PdSi in P63/mmc by LDA → formation energy -0.47 eV/atom [experiment: PdSi (Pnma): formation enthalpy -57.7 kJ/mol, or -0.299 eV/atom (298 K)]
trigonal ordered W0.75Mo0.25S0.5Se1.5 in #156, uniaxially strained by -1% along [1-100] by PET-OMAD-S+D3(BJ) (machine-learned potential) → volume 18.1 Å³/atom
α-cristobalite SiO2 in P41212, -1.5% uniaxial strain along [001], other dimensions held by HSE06@PBE → calculated band gap 7.33 eV [experiment: unstrained SiO2 (P3121): band gap 8.6 eV (XPS valence edge plus core-level electron energy loss onset)]
orthorhombic Nb3MoN4 in #25, uniaxial strain ∥ [010]: +4.5%, transverse dimensions constant by r²SCAN → mean distance to the nearest neighbour 2.248 Å, shortest distance from N to its first shell of neighbours 2.240 Å, longest distance from N to its first shell of neighbours 2.280 Å
Hf2ZrNbO8 in Amm2, +1% biaxial strain in the (010) plane by rev-vdW-DF2 (remark: doubtful: the average over energy may be far from the value at the Fermi level itself, and can even change the other way) → density of states within about 0.4 eV of the Fermi level 0.302 states/eV per atom
perovskite RbMnF3 in #221 by GGA-PBEsol → volume 14.9 Å³/atom
orthorhombic PdNiSi2 in #26 by GGA-PBE → volume 13.6 Å³/atom
rhombohedral Na2HCl in #166, biaxially strained by +1% in the (0001) plane by GGA-PBEsol → static dielectric constant 9.3
HfPdSe4 in P2/m, +3% biaxial strain in the (100) plane by GGA-PBE → calculated band gap 0.00 eV
trigonal VSnS4 in #156, at the lattice parameters of VSnSe4 by PBE+D3(BJ) → density of states within about 0.2 eV of the Fermi level 0.572 states/eV per atom, spin polarisation near the Fermi level 93.06 %, largest spin moment on one atom 1.157 μB
trigonal MgCdZnSe3 in #156 by GGA-PBEsol → volume 20.4 Å³/atom
In3AlAs3Bi in Amm2 by GGA-PBEsol → density 5.768 g/cm³, mean distance to the nearest neighbour 2.620 Å, lattice constant a 4.328 Å, lattice constant b 8.692 Å, lattice constant c 12.32 Å, mean distance from the Al site to its 4 nearest neighbours 2.567 Å
tetragonal KNbO3 by HSE06@PBE → calculated band gap 3.51 eV
tetragonal AlHf2TaO8 in #82 by revPBE → calculated band gap 3.57 eV
wurtzite-derived ZnSiN2, biaxially strained by +1% in the (001) plane by r²SCAN → lattice constant a 5.289 Å, lattice constant b 6.320 Å, lattice constant c 5.003 Å, density 4.824 g/cm³, mean distance to the nearest neighbour 1.822 Å, shortest distance from Si to its first shell of neighbours 1.741 Å [experiment: ZnSiN2 (Pna21): a = 5.246, b = 6.28, c = 5.022 Å (powder XRD, on the paper's own axes)]
MoS2, free-standing 2D crystal by GGA-PBE → hole mass (harmonic mean over directions) 0.574 m_e
ZrSe2, free-standing 2D crystal by GGA-PBE → electron affinity 5.53 eV
wurtzite AlN by r²SCAN → bulk modulus 211 GPa [experiment: bulk modulus 208 GPa (wurtzite)]
tetragonal PbCr2SiO6 in #99, at the lattice parameters of PbCr2GeO6 by rev-vdW-DF2 → mean distance to the nearest neighbour 1.903 Å, mean distance from the Si site to its 4 nearest neighbours 2.110 Å
CdCoBr4, sheet, +2% biaxial strain in its plane by SevenNet-0 (machine-learned potential) → energy relative to the unstrained cell 4.289 meV/atom, mean in-plane stress, positive in tension 0.748 N/m
InGaP2 in Pmn21, Pm order with 50% unlike pairs by GGA-PBE → energy relative to the P3m1 order -12.51 meV/atom
tetragonal SnSrTa2O6 in #123 by GGA-PBEsol (remark: without LO-TO splitting) → highest zone-center phonon 677 cm-1
trigonal YScGaN3 in #156, at the lattice parameters of YScInN3 by r²SCAN+D3(BJ) → calculated smallest direct gap 2.276 eV
fcc Au by GGA-PBE → density of states at the Fermi level 0.293 states/eV per atom, mean Fermi velocity 13.28 10⁵ m/s, shear modulus (Hill average) 19.10 GPa, Young's modulus (Hill average) 54.83 GPa, elastic constant C44 27.45 GPa, transverse speed of sound in a polycrystal 1.023 km/s [experiment: shear modulus 28 GPa (fcc, polycrystal), Young's modulus 74.5 GPa (fcc), C44 42.3 GPa, transverse speed of sound 1.2 km/s (polycrystal, 295 K)]